Simulation summary

crystal, symmetry, theory, result, measured
HfAsTe, "Immm, No. 71", Boltzmann equation in r²SCAN, "relative coherence contribution to the lattice thermal conductivity at 300 K (BTE, r2SCAN) 0.60 %; mean relative phonon linewidth at 300 K (BTE, r2SCAN) 0.34 %", -
SrCa2CdO4, Cmmm, Boltzmann equation in r²SCAN, "relative coherence contribution to the lattice thermal conductivity at 300 K (BTE, r2SCAN) 3.90 %; ratio of κL in the most conductive direction to that in the least conductive at 300 K (Boltzmann transport, r²SCAN) 1.38; minimum over directions of the lattice thermal conductivity κl at 300 K from r2SCAN Boltzmann transport 6.54 W/m·K; mean phonon Γ/ω (r2SCAN, 300 K) 2.7 %; average lattice thermal conductivity at 300 K from the Boltzmann transport equation with r2SCAN 7.77 W/m·K", -
dolomite-type SrSn(BO3)2, R-3, Boltzmann equation in r²SCAN, "relative coherence contribution to the lattice thermal conductivity at 300 K (BTE, r2SCAN) 3.07 %; ratio of κL in the most conductive direction to that in the least conductive at 300 K (Boltzmann transport, r²SCAN) 1.68; κ_lat along the lowest-conductivity axis (T = 300 K, r²SCAN) 5.23 W/m·K; mean relative phonon linewidth at 300 K (BTE, r2SCAN) 1.41 %; average lattice thermal conductivity at 300 K from the Boltzmann transport equation with r2SCAN 7.60 W/m·K", -
ScTe4 (scandium telluride), "P4/mcc, No. 124", Boltzmann equation in r²SCAN+rVV10, "relative coherence contribution to the lattice thermal conductivity at 300 K (BTE, r2SCAN) 2.17 %; mean fractional phonon linewidth ⟨Γ/ω⟩ at T = 300 K from vdW-corrected r²SCAN 1.5 %", -
BaMgCoN2, C2/m, Boltzmann equation in r²SCAN, "relative coherence contribution to the lattice thermal conductivity at 300 K (BTE, r2SCAN) 2.96 %; mean phonon Γ/ω (r2SCAN, 300 K) 2.4 %", -
Sc2MoO6, P42/mnm, Boltzmann equation in r²SCAN, "relative coherence contribution to the lattice thermal conductivity at 300 K (BTE, r2SCAN) 11.43 %; ratio of κL in the most conductive direction to that in the least conductive at 300 K (Boltzmann transport, r²SCAN) 1.03; minimum over directions of the lattice thermal conductivity κl at 300 K from r2SCAN Boltzmann transport 7.05 W/m·K; mean relative phonon linewidth at 300 K (BTE, r2SCAN) 3.86 %; average lattice thermal conductivity at 300 K from the Boltzmann transport equation with r2SCAN 7.12 W/m·K; r2SCAN orientationally averaged lattice thermal conductivity κ_lat for 20 nm grains at 300 K 3.97 W/m·K", -
MgGa2GeN4, "I-42m, No. 121", Boltzmann equation in r²SCAN, "relative coherence contribution to the lattice thermal conductivity at 300 K (BTE, r2SCAN) 0.14 %; ratio of κL in the most conductive direction to that in the least conductive at 300 K (Boltzmann transport, r²SCAN) 1.00; κ_lat along the lowest-conductivity axis (T = 300 K, r²SCAN) 89.0 W/m·K; mean relative phonon linewidth at 300 K (BTE, r2SCAN) 0.41 %; average lattice thermal conductivity at 300 K from the Boltzmann transport equation with r2SCAN 89.22 W/m·K", -
Hg2SnGeP4, "I-4, No. 82", Boltzmann equation in r²SCAN, "relative coherence contribution to the lattice thermal conductivity at 300 K (BTE, r2SCAN) 2.64 %; ratio of κL in the most conductive direction to that in the least conductive at 300 K (Boltzmann transport, r²SCAN) 1.01; minimum over directions of the lattice thermal conductivity κl at 300 K from r2SCAN Boltzmann transport 1.97 W/m·K; mean relative phonon linewidth at 300 K (BTE, r2SCAN) 1.26 %; average lattice thermal conductivity at 300 K (r2SCAN) 1.99 W/m·K", -
Mn5O8, C2/m, Boltzmann equation in r²SCAN, "relative coherence contribution to the lattice thermal conductivity at 300 K (BTE, r2SCAN) 2.82 %; mean phonon Γ/ω (r2SCAN, 300 K) 1.1 %", -
CuGaTeS, "Cc, No. 9", Boltzmann equation in r²SCAN, "relative coherence contribution to the lattice thermal conductivity at 300 K (BTE, r2SCAN) 0.96 %; ratio of κL in the most conductive direction to that in the least conductive at 300 K (Boltzmann transport, r²SCAN) 1.27; minimum over directions of the lattice thermal conductivity κl at 300 K from r2SCAN Boltzmann transport 7.06 W/m·K; mean relative phonon linewidth at 300 K (BTE, r2SCAN) 1.85 %; average lattice thermal conductivity at 300 K (r2SCAN) 8 W/m·K", -
lutetium scandate, "P63cm, No. 185", Boltzmann equation in r²SCAN, "relative coherence contribution to the lattice thermal conductivity at 300 K (BTE, r2SCAN) 7.31 %; ratio of κL in the most conductive direction to that in the least conductive at 300 K (Boltzmann transport, r²SCAN) 1.06; κ_lat along the lowest-conductivity axis (T = 300 K, r²SCAN) 8.69 W/m·K; mean relative phonon linewidth at 300 K (BTE, r2SCAN) 1.99 %; average lattice thermal conductivity at 300 K from the Boltzmann transport equation with r2SCAN 9.06 W/m·K", "LuScO3 (cubic sesquioxide, Ia-3): thermal conductivity = 3.9 W/(m K) (single crystal, undoped)"
ScGaO3 (scandium gallium oxide), "P63cm, No. 185", Boltzmann equation in r²SCAN, "relative coherence contribution to the lattice thermal conductivity at 300 K (BTE, r2SCAN) 6.24 %; ratio of κL in the most conductive direction to that in the least conductive at 300 K (Boltzmann transport, r²SCAN) 1.04; minimum over directions of the lattice thermal conductivity κl at 300 K from r2SCAN Boltzmann transport 12.85 W/m·K; mean phonon Γ/ω (r2SCAN, 300 K) 1.7 %; average lattice thermal conductivity at 300 K from the Boltzmann transport equation with r2SCAN 13.03 W/m·K", -
indium titanate, "Pnma, No. 62", Boltzmann equation in r²SCAN, "relative coherence contribution to the lattice thermal conductivity at 300 K (BTE, r2SCAN) 15.29 %; ratio of κL in the most conductive direction to that in the least conductive at 300 K (Boltzmann transport, r²SCAN) 1.31; minimum over directions of the lattice thermal conductivity κl at 300 K from r2SCAN Boltzmann transport 4.49 W/m·K; mean phonon Γ/ω (r2SCAN, 300 K) 3.5 %; average lattice thermal conductivity at 300 K from the Boltzmann transport equation with r2SCAN 5.23 W/m·K", -
AlSiTe3, P-31m, Boltzmann equation in r²SCAN+rVV10, "relative coherence contribution to the lattice thermal conductivity at 300 K (BTE, r2SCAN) 3.27 %; ratio of κL in the most conductive direction to that in the least conductive at 300 K (Boltzmann transport, r²SCAN) 5.80; minimum over directions of the lattice thermal conductivity κl at 300 K from r2SCAN Boltzmann transport 1.13 W/m·K; mean relative phonon linewidth at 300 K (BTE, r2SCAN) 1.97 %; average lattice thermal conductivity at 300 K (r2SCAN+rVV10) 4.75 W/m·K", -
orthorhombic barium metaniobate, "C2221, No. 20", Boltzmann equation in r²SCAN, "relative coherence contribution to the lattice thermal conductivity at 300 K (BTE, r2SCAN) 34.00 %; ratio of κL in the most conductive direction to that in the least conductive at 300 K (Boltzmann transport, r²SCAN) 1.29; minimum over directions of the lattice thermal conductivity κl at 300 K from r2SCAN Boltzmann transport 1.79 W/m·K; mean relative phonon linewidth at 300 K (BTE, r2SCAN) 3.72 %; average lattice thermal conductivity at 300 K (r2SCAN) 1.97 W/m·K", -
Na4GaAl2Si3O12Br, "Cc, No. 9", Boltzmann equation in r²SCAN, "relative coherence contribution to the lattice thermal conductivity at 300 K (BTE, r2SCAN) 18.25 %; mean phonon Γ/ω (r2SCAN, 300 K) 2.5 %", -
Mg3NiO4 (magnesium nickel oxide), "Pm-3m, No. 221", Boltzmann equation in r²SCAN, "relative coherence contribution to the lattice thermal conductivity at 300 K (BTE, r2SCAN) 1.57 %; mean phonon Γ/ω (r2SCAN, 300 K) 0.8 %", -
SrZn2P2 (strontium zinc phosphide), "P-3m1, No. 164", Boltzmann equation in r²SCAN, "relative coherence contribution to the lattice thermal conductivity at 300 K (BTE, r2SCAN) 1.39 %; ratio of κL in the most conductive direction to that in the least conductive at 300 K (Boltzmann transport, r²SCAN) 1.50; minimum over directions of the lattice thermal conductivity κl at 300 K from r2SCAN Boltzmann transport 5.94 W/m·K; mean relative phonon linewidth at 300 K (BTE, r2SCAN) 2.12 %; average lattice thermal conductivity at 300 K from the Boltzmann transport equation with r2SCAN 7.92 W/m·K; r2SCAN orientationally averaged lattice thermal conductivity κ_lat for 20 nm grains at 300 K 2.66 W/m·K", -
Rh2Sn3S3 (rhodium tin sulfide), "R-3, No. 148", Boltzmann equation in r²SCAN+rVV10, "relative coherence contribution to the lattice thermal conductivity at 300 K (BTE, r2SCAN) 1.88 %; ratio of κL in the most conductive direction to that in the least conductive at 300 K (Boltzmann transport, r²SCAN) 1.13; minimum over directions of the lattice thermal conductivity κl at 300 K from r2SCAN Boltzmann transport 9.56 W/m·K; mean relative phonon linewidth at 300 K (BTE, r2SCAN) 0.64 %; average lattice thermal conductivity at 300 K from the Boltzmann transport equation with r2SCAN 9.98 W/m·K", -
ZrSi2O6, C2/c, Boltzmann equation in r²SCAN, "relative coherence contribution to the lattice thermal conductivity at 300 K (BTE, r2SCAN) 4.00 %; ratio of κL in the most conductive direction to that in the least conductive at 300 K (Boltzmann transport, r²SCAN) 1.64; minimum over directions of the lattice thermal conductivity κl at 300 K from r2SCAN Boltzmann transport 7.43 W/m·K; mean phonon Γ/ω (r2SCAN, 300 K) 1.2 %; average lattice thermal conductivity at 300 K from the Boltzmann transport equation with r2SCAN 9.25 W/m·K", -
BaZn2(PO4)2, "P21/c, No. 14", Boltzmann equation in r²SCAN, "relative coherence contribution to the lattice thermal conductivity at 300 K (BTE, r2SCAN) 31.39 %; mean relative phonon linewidth at 300 K (BTE, r2SCAN) 4.65 %", -
SiSe, Cmc21, Boltzmann equation in r²SCAN+D4, "relative coherence contribution to the lattice thermal conductivity at 300 K (BTE, r2SCAN) 0.70 %; mean relative phonon linewidth at 300 K (BTE, r2SCAN) 1.53 %", -
CsLaZnTe3 (cesium lanthanum zinc telluride), "Cmcm, No. 63", Boltzmann equation in r²SCAN+rVV10, "relative coherence contribution to the lattice thermal conductivity at 300 K (BTE, r2SCAN) 10.53 %; ratio of κL in the most conductive direction to that in the least conductive at 300 K (Boltzmann transport, r²SCAN) 3.70; minimum over directions of the lattice thermal conductivity κl at 300 K from r2SCAN Boltzmann transport 0.39 W/m·K; mean relative phonon linewidth at 300 K (BTE, r2SCAN) 3.10 %; average lattice thermal conductivity at 300 K (r2SCAN+rVV10) 0.882 W/m·K", -
chalcopyrite zinc silicon arsenide, "I-42d, No. 122", Boltzmann equation in r²SCAN, "relative coherence contribution to the lattice thermal conductivity at 300 K (BTE, r2SCAN) 0.72 %; ratio of κL in the most conductive direction to that in the least conductive at 300 K (Boltzmann transport, r²SCAN) 1.08; minimum over directions of the lattice thermal conductivity κl at 300 K from r2SCAN Boltzmann transport 20.90 W/m·K; mean relative phonon linewidth at 300 K (BTE, r2SCAN) 0.46 %; average lattice thermal conductivity at 300 K from the Boltzmann transport equation with r2SCAN 22.01 W/m·K", thermal conductivity = 14 W/(m K) (300 K)
olivine-type Mg2SnS4, -, Boltzmann equation in r²SCAN, "relative coherence contribution to the lattice thermal conductivity at 300 K (BTE, r2SCAN) 10.68 %; ratio of κL in the most conductive direction to that in the least conductive at 300 K (Boltzmann transport, r²SCAN) 1.82; minimum over directions of the lattice thermal conductivity κl at 300 K from r2SCAN Boltzmann transport 1.91 W/m·K; mean relative phonon linewidth at 300 K (BTE, r2SCAN) 2.23 %; average lattice thermal conductivity at 300 K from the Boltzmann transport equation with r2SCAN 2.74 W/m·K; r2SCAN orientationally averaged lattice thermal conductivity κ_lat for 20 nm grains at 300 K 1.28 W/m·K", -
LiVF3, R3c, Boltzmann equation in r²SCAN, "relative coherence contribution to the lattice thermal conductivity at 300 K (BTE, r2SCAN) 17.97 %; mean relative phonon linewidth at 300 K (BTE, r2SCAN) 4.13 %", -
ZnHfN2, P3m1, Boltzmann equation in r²SCAN, "relative coherence contribution to the lattice thermal conductivity at 300 K (BTE, r2SCAN) 2.47 %; ratio of κL in the most conductive direction to that in the least conductive at 300 K (Boltzmann transport, r²SCAN) 1.35; minimum over directions of the lattice thermal conductivity κl at 300 K from r2SCAN Boltzmann transport 7.05 W/m·K; mean relative phonon linewidth at 300 K (BTE, r2SCAN) 3.32 %; average lattice thermal conductivity at 300 K from the Boltzmann transport equation with r2SCAN 8.67 W/m·K; r2SCAN orientationally averaged lattice thermal conductivity κ_lat for 20 nm grains at 300 K 3.67 W/m·K", -
Mg2ZnSe2S, "Cmc21, No. 36", Boltzmann equation in r²SCAN, "relative coherence contribution to the lattice thermal conductivity at 300 K (BTE, r2SCAN) 1.27 %; lattice thermal conductivity anisotropy κ_max/κ_min at 300 K (r2SCAN) 1.13; κ_lat along the lowest-conductivity axis (T = 300 K, r²SCAN) 9.84 W/m·K; mean phonon Γ/ω (r2SCAN, 300 K) 1.1 %; average lattice thermal conductivity at 300 K from the Boltzmann transport equation with r2SCAN 10.61 W/m·K", -
Mg3Te2Se, Cc, Boltzmann equation in r²SCAN+rVV10, "relative coherence contribution to the lattice thermal conductivity at 300 K (BTE, r2SCAN) 1.20 %; ratio of κL in the most conductive direction to that in the least conductive at 300 K (Boltzmann transport, r²SCAN) 1.15; minimum over directions of the lattice thermal conductivity κl at 300 K from r2SCAN Boltzmann transport 7.85 W/m·K; mean relative phonon linewidth at 300 K (BTE, r2SCAN) 0.77 %; average lattice thermal conductivity at 300 K (r2SCAN+rVV10) 8.56 W/m·K", -
Ag2GaAlS4, I-4, Boltzmann equation in r²SCAN, "relative coherence contribution to the lattice thermal conductivity at 300 K (BTE, r2SCAN) 12.89 %; ratio of κL in the most conductive direction to that in the least conductive at 300 K (Boltzmann transport, r²SCAN) 1.25; minimum over directions of the lattice thermal conductivity κl at 300 K from r2SCAN Boltzmann transport 0.83 W/m·K; mean relative phonon linewidth at 300 K (BTE, r2SCAN) 3.81 %; average lattice thermal conductivity at 300 K from the Boltzmann transport equation with r2SCAN 0.97 W/m·K", -
GST124, "R3m, No. 160", Boltzmann equation in r²SCAN+D4, "relative coherence contribution to the lattice thermal conductivity at 300 K (BTE, r2SCAN) 11.17 %; average lattice thermal conductivity at 300 K from the Boltzmann transport equation with r2SCAN 1.34 W/m·K; mean fractional phonon linewidth ⟨Γ/ω⟩ at T = 300 K from vdW-corrected r²SCAN 3.0 %; κ_lat along the lowest-conductivity axis (T = 300 K, r2SCAN+rVV10) 0.456 W/m·K; ratio of κL in the most conductive direction to that in the least conductive at 300 K (Boltzmann transport, r²SCAN) 3.91", "GeSb2Te4 (alloy, R-3m): thermal conductivity = 0.4 W/(m K) (along c, 300 K, less the electrons' part, total conductivity less Wiedemann-Franz electronic part)"
MgCd2O3, Cmc21, Boltzmann equation in r²SCAN, "relative coherence contribution to the lattice thermal conductivity at 300 K (BTE, r2SCAN) 1.76 %; ratio of κL in the most conductive direction to that in the least conductive at 300 K (Boltzmann transport, r²SCAN) 1.66; minimum over directions of the lattice thermal conductivity κl at 300 K from r2SCAN Boltzmann transport 6.68 W/m·K; mean relative phonon linewidth at 300 K (BTE, r2SCAN) 1.30 %; average lattice thermal conductivity at 300 K (r2SCAN) 8.68 W/m·K", -